Computed values

Task: estimate the SevenNet-0 (machine-learned potential) result for TiSi7C8 [P3m1].
Answer: ΔHf -0.28 eV/atom

Q: What does PET-OMAD-S (machine-learned potential) give for SiC [P-6m2, No. 187]?
A: The ΔHf is 1.03 eV/atom.
When SiC (phase not stated) is measured, the formation enthalpy is -65.3 kJ/mol (298 K, marked uncertain).

Q: What does PET-OMat-S (machine-learned potential) give for TiAl3 [C2/m, No. 12]?
A: The ΔHf is -0.16 eV/atom.
As measured, TiAl3 (I4/mmm) has a formation enthalpy of -34 kcal/mol.

Q: What does PET-OMAD-S (machine-learned potential) give for SnSi5C6 [P3m1, No. 156]?
A: The ΔHf is 0.00 eV/atom.

Task: estimate the r2SCAN result for CoNi4Si10 [Immm].
Answer: ΔHf -0.39 eV/atom

Task: estimate the r2SCAN result for ordered In0.4Ga0.6N [C2, No. 5] (remark: doubtful: it includes the strain energy of another functional's geometry).
Answer: ΔHf -0.37 eV/atom

Q: What does PBE+D3(BJ) give for NbW3S8 [P-6m2, No. 187]?
A: The ΔHf is -0.99 eV/atom.

Q: What does vdW-DF2 give for WV3Se7Te [P3m1, No. 156] (remark: doubtful: it includes the strain energy of another functional's geometry)?
A: The ΔHf is -0.38 eV/atom.

Task: estimate the MACE-MPA-0 (machine-learned potential) result for Heusler MnNi2Sn [Fm-3m].
Answer: ΔHf -0.19 eV/atom
In experiments on it, the formation enthalpy is -119 kJ/mol (give or take 0.03, by high-temperature direct reaction calorimetry).

Q: What does LAK give for ordered Sc0.5Ga0.5N [Fd-3m, No. 227] (remark: doubtful: it includes the strain energy of another functional's geometry)?
A: The ΔHf is -1.09 eV/atom.

Q: What does r2SCAN give for wurtzite SiGe [P63mc]?
A: The ΔHf is 0.03 eV/atom.

Q: What does PBEsol give for Sr2TiHfO6 [P4/mmm, No. 123]?
A: The ΔHf is -3.34 eV/atom.